Simulation summary

Compound	Space group	System	Method	Remark	Result	experimental value
tetragonal ordered Zn0.5Cd0.5Te	P-4m2	-	GGA-PBEsol	doubtful	one-third of the trace of the high-frequency dielectric tensor 9.460; isotropic average of the lattice thermal conductivity tensor at 300 K 6.271 W/mK; 300 K lattice thermal conductivity (LTC) transverse to the c axis 6.540 W/mK; c-axis lattice thermal conductivity at 300 K 5.733 W/mK; lattice thermal conductivity (κxx + κyy + κzz)/3 at 300 K with one isotope per element 6.422 W/mK; zero-frequency electronic refractive index (directional average) 3.076	Zn0.5Cd0.5Te (alloy, F-43m): thermal conductivity = 2.473 W/(m K) (295 K, photopyroelectric diffusivity and effusivity)
trigonal HfWC	P3m1	-	SevenNet-0 (machine-learned potential)	-	volume 14.3 Å³ per atom	-
trigonal ordered In0.5Al0.5N	P3m1	-	PW91	-	electron effective mass m* 0.15 m₀	-
cubic boron nitride	F-43m	(111) biaxial strain, ε = +0.5%	GW (G0W0@PBE)	-	theoretical minimum direct band gap 10.94 eV	BN (hexagonal layered, P63/mmc): smallest direct gap = 6.36 eV (film, 300 K, photocurrent excitation spectroscopy)
V3MoAl2N2	P3m1	-	MACE-MPA-0 (machine-learned potential)	-	bulk modulus B 211 GPa	-
tetragonal ordered BeSe0.5S0.5	P-4m2	-	GGA-PBEsol	-	theoretical E_gap 2.30 eV	-
B2NP	P3m1	+0.8% uniaxial strain along [1-100]	PET-OMAD-S (machine-learned potential)	-	strain energy per atom 0.653 meV atom⁻¹; uniaxial normal stress (compression negative) 2.836 GPa	-
B2PSb	R3m	+3% biaxial strain in the (0001) plane, other dimensions held	GW (G0W0@PBE)	-	theoretical minimum direct band gap 1.730 eV	-
2H-Si0.5Ge0.5	-	(0001) biaxial strain, ε = +1.2%	LDA	-	volume 21.0 Å³ per atom	-
tetragonal lanthanum dicarbide	-	pressurized to 8 GPa	PET-OMat-S (machine-learned potential)	without LO-TO splitting	ω_max(Γ) 1670 1/cm	-
rocksalt titanium nitride	-	pressurized to 4.5 GPa	GGA-PBEsol	-	room-temperature resistivity 13.2 micro-ohm cm	TiN (Fm-3m) at ambient pressure: resistivity = 25 μΩ cm (bulk)
trigonal TaWC	P3m1	using the TaNbC cell parameters	r²SCAN	-	wavenumber of the lowest-lying optical phonon at the Brillouin zone centre (negative if imaginary) 119.1 1/cm; phonon-limited in-plane resistivity ρab at 300 K 16.88 micro-ohm cm; phonon-limited resistivity along the c axis at 300 K 14.06 micro-ohm cm; λep 0.440; electron mean free path λ (300 K) 7.350 nm	-
cubic BaF2	Fm-3m	-	PET-OMAD-S (machine-learned potential)	-	Voigt–Reuss–Hill shear modulus 22.17 GPa; Hill Young's modulus EH 59.57 GPa; single-crystal elastic constant C11 91.61 GPa; single-crystal elastic constant C12 49.42 GPa; single-crystal elastic constant C44 22.91 GPa; highest phonon frequency at q = 0 for the cell used in the calculation 307.2 1/cm	shear modulus = 25.5 GPa (fluorite, 298 K, Hill average, pulse superposition), Young's modulus = 65.6 GPa (295 K, Hill average of single-crystal elastic constants), C11 = 89.15 GPa (single crystal, 300 K), C12 = 40.02 GPa (cubic, single crystal, 298 K), C44 = 24.9 GPa (fluorite, single crystal)
tetragonal zirconium monosulfide	P4/nmm	-	LDA	-	density of electronic states g(E) within roughly 0.2 eV on either side of the Fermi level 0.600 states/eV per atom; avg. Fermi velocity vF 5.748 10⁵ m/s	-
cubic aluminum antimonide	-	+1.5% strain applied along the [001] axis	PBEsol on HSE06 bands + SOC	-	mean mobility of electrons over crystal directions at 300 K 419.3 cm²/Vs; electron mobility along the stress direction at 300 K 570.3 cm²/Vs; μn (⊥ stress, avg., 300 K) 343.8 cm²/Vs; orientation-averaged mobility of holes at 300 K 683.0 cm²/Vs; longitudinal hole mobility μh (along the stress, T = 300 K) 533.5 cm²/Vs; 300 K mobility of holes averaged over directions perpendicular to the stress 757.7 cm²/Vs	unstrained AlSb (F-43m): electron mobility = 200 cm²/(V s) (298 K); unstrained AlSb (cubic, F-43m): hole mobility = 420 cm²/(V s) (300 K)
ScInAl2N4	P4mm	-	MACE-MPA-0+D3(BJ) (machine-learned potential)	-	wavenumber of the lowest-lying optical phonon at the Brillouin zone centre (negative if imaginary) -143.3 1/cm	-
cubic ordered Rb0.25K0.75Cl	Pm-3m	-	PET-OMAD-S (machine-learned potential)	-	Voigt–Reuss–Hill shear modulus 9.39 GPa; Hill Young's modulus EH 23.96 GPa; highest phonon frequency at q = 0 for the cell used in the calculation 150.7 1/cm; excess enthalpy over a mechanical mixture of Fm-3m KCl and Fm-3m RbCl 6.865 meV atom⁻¹; isotropic Poisson ratio (VRH) 0.275; longitudinal sound speed in the polycrystalline material 3.665 km/s	Rb0.25K0.75Cl (alloy, rock salt, Fm-3m): shear modulus = 8.75 GPa (300 K, Hill average from single-crystal constants, resonance), Poisson's ratio = 0.284 (300 K, Hill average from single-crystal constants, resonance), longitudinal speed of sound = 3.615 km/s (300 K, Hill average from single-crystal constants, resonance)
tetragonal GaAl2P2As	I-4m2	-	GGA-PBEsol	-	single-crystal elastic constant C13 59.96 GPa; single-crystal elastic constant C33 122.9 GPa; single-crystal elastic constant C44 57.81 GPa; isotropic Poisson ratio (VRH) 0.264; Vickers hardness (empirical model) 6.854 GPa; longitudinal sound speed in the polycrystalline material 6.439 km/s	-
In2AlPAs2	I-4m2	-	LDA	-	volume 24.7 Å³ per atom	-
L12 trititanium aluminide	Pm-3m	-	GGA-PBEsol	-	volumetric mass density 4.424 g/cm3; average nearest-neighbor distance 2.829 Å; a 4.001 Å; Al–neighbour distance averaged over the 12 closest atoms 2.829 Å; Ti–neighbour distance averaged over the 12 closest atoms 2.829 Å	Ti3Al (P63/mmc): density = 4.2 g/cm³
rhombohedral NaNCO	R3m	-	r²SCAN	-	a 3.561 Å; unit-cell parameter c 15.07 Å; volumetric mass density 1.957 g/cm3; average nearest-neighbor distance 1.504 Å; d_min(N–first shell) 1.186 Å; longest N–X distance (X = first-shell neighbor) 1.186 Å	a = 3.576, c = 15.1 Å, density = 1.937 g/cm³ (F5_1 type)
graphite (C)	P63/mmc	-1% biaxial strain in the (0001) plane	optB88-vdW	-	volume 8.6 Å³ per atom	unstrained C (P63/mmc): volume = 8.82 Å³/atom (diffraction)
LiInSe2	R-3m	-	GW (G0W0@PBE)	-	theoretical minimum direct band gap 1.827 eV	LiInSe2 (Pna21): band gap = 2.83 eV (300 K, UV-vis-NIR transmission)
TiAl	P-3m1	-	PET-OMAD-S (machine-learned potential)	-	E_form -0.15 eV per atom	TiAl (P4/mmm): formation enthalpy = -70.2 kJ/mol
BAlN2	P-4m2	-	GGA-PBE	-	E_form -0.97 eV per atom	-
zinc aluminate spinel	-	-	GGA-PBEsol	-	E_form -2.74 eV per atom	formation enthalpy = -2071.1 kJ/mol (cubic, 298 K)
tetragonal ordered LiBr0.5Cl0.5	P4/mmm	-	GGA-PBE	-	excess enthalpy over a mechanical mixture of Fm-3m LiCl and Fm-3m LiBr 14.72 meV atom⁻¹	-
tetragonal Hf2Ge	I4/mcm	-	GGA-PBEsol	-	density of electronic states g(E) within roughly 0.2 eV on either side of the Fermi level 0.388 states/eV per atom; ħω_p (directional average) 3.799 eV; basal-plane Drude plasma energy ħω_p 2.882 eV; unscreened plasma frequency along c 5.166 eV; ρ0λ averaged over transport directions 17.80 10⁻¹⁶ Ω m²; ρ0λ within the basal plane 28.36 10⁻¹⁶ Ω m²	-
trigonal AlAg	P3m1	-	GGA-PBE	-	density of electronic states g(E) within roughly 0.2 eV on either side of the Fermi level 0.282 states/eV per atom; avg. Fermi velocity vF 8.324 10⁵ m/s	-
rocksalt lead selenide	-	(001) biaxial strain, ε = +0.75%	r²SCAN	-	electron effective mass m* 0.15 m₀	unstrained PbSe (Fm-3m): electron mass = 0.07 m_e (300 K)
half-Heusler titanium cobalt antimonide	-	-	r²SCAN	without LO-TO splitting	ω_max(Γ) 262 1/cm	highest zone-centre phonon = 264 cm⁻¹ (half-Heusler, 300 K, Raman spectroscopy)
trigonal Pt2Ga3	P-3m1	(0001) biaxial strain, ε = -0.75%	r²SCAN	-	density of electronic states g(E) within roughly 0.2 eV on either side of the Fermi level 0.221 states/eV per atom; ħω_p (directional average) 5.523 eV; basal-plane Drude plasma energy ħω_p 6.168 eV; unscreened plasma frequency along c 3.927 eV; ρ0λ averaged over transport directions 15.53 10⁻¹⁶ Ω m²; ρ0λ within the basal plane 12.65 10⁻¹⁶ Ω m²	-